SevenNet-l3i5 (machine-learned potential) run on Cr2MgSe4 (Fd-3m, #227) finished: volume = 22.2 Å³ per atom
GGA-PBE run on TiWO5 (Amm2), +0.75% biaxial strain in the (100) plane finished: volume = 13.5 Å³ per atom
GGA-PBE run on Fe3Ag3Ga2 (Pmmm) finished: volume = 14.9 Å³ per atom
GGA-PBEsol run on double perovskite Ba2MoO6Zn finished: volume = 13.2 Å³ per atom
PET-OMat-S (machine-learned potential) run on simple cubic tin finished: volume = 29.4 Å³ per atom [lab value: Sn (I41/amd): volume = 27.05 Å³/atom (diffraction)]
rigid-ion Morse (force field) run on ordered Sn0.25Si0.75O2 (C2/m, #12) finished: volume = 9.2 Å³ per atom
PET-OMat-S (machine-learned potential) run on CoFe8Mn3 (R32, #155), -1.5% uniaxial strain along [1-100] finished: volume = 10.2 Å³ per atom
SevenNet-l3i5 (machine-learned potential) run on AuGd2Sn4 (P-4m2, #115) finished: volume = 27.2 Å³ per atom
DFT-LDA run on SnSi5 (C2/m) finished: volume = 21.8 Å³ per atom
r²SCAN run on ordered Sn0.1Si0.4Ge0.5 (I-4, #82), -0.5% uniaxial strain along [001] finished: volume = 22.5 Å³ per atom
GGA-PBE run on Ni3Sb (Pmmn), +2% uniaxial strain along [001] finished: volume = 13.1 Å³ per atom [lab value: unstrained Ni3Sb (Pmmn): volume = 13.02 Å³/atom (diffraction)]
PET-OMAD-S (machine-learned potential) run on CN3TaW3 (Cm, #8) finished: volume = 12.2 Å³ per atom
GGA-PBEsol run on B6N5P (Cm), +2% biaxial strain in the (010) plane finished: volume = 7.0 Å³ per atom
GGA-PBE run on AlAs2In3P2 (Pmm2, #25), -1.5% biaxial strain in the (001) plane finished: volume = 26.0 Å³ per atom
MACE-MPA-0 (machine-learned potential) run on AlCu2Ni (R3m, #160) finished: volume = 12.3 Å³ per atom
GGA-PBE run on Cd2Se4TeZn3 (Imm2, #44), -3% biaxial strain in the (001) plane finished: volume = 26.4 Å³ per atom
LAK run on L12 Ni3Pt (Pm-3m) (remark: doubtful) finished: volume = 12.5 Å³ per atom
PET-OMat-S (machine-learned potential) run on scandium tantalate (P-4m2, #115), at 5 GPa finished: volume = 10.5 Å³ per atom
RPBE run on silicon carbide (C2/c, #15) finished: volume = 11.2 Å³ per atom [lab value: SiC (R3m): volume = 10.33 Å³/atom (diffraction)]
GFN1-xTB (tight binding) run on In2PAs (P-4m2) finished: volume = 27.2 Å³ per atom
PET-OMat-S (machine-learned potential) run on AlFePtRh (Pmmm, #47), +3% uniaxial strain along [010] finished: volume = 14.1 Å³ per atom
MACE-MPA-0 (machine-learned potential) run on PdPtV6 (Pm-3, #200), +0.75% biaxial strain in the (001) plane finished: volume = 14.0 Å³ per atom
PET-OMat-S (machine-learned potential) run on ordered PbTe0.5S0.5 (R-3m, #166) finished: volume = 31.0 Å³ per atom
GGA-PBEsol run on GeSi5 (C2/m, #12), -1% uniaxial strain along [001] finished: volume = 20.4 Å³ per atom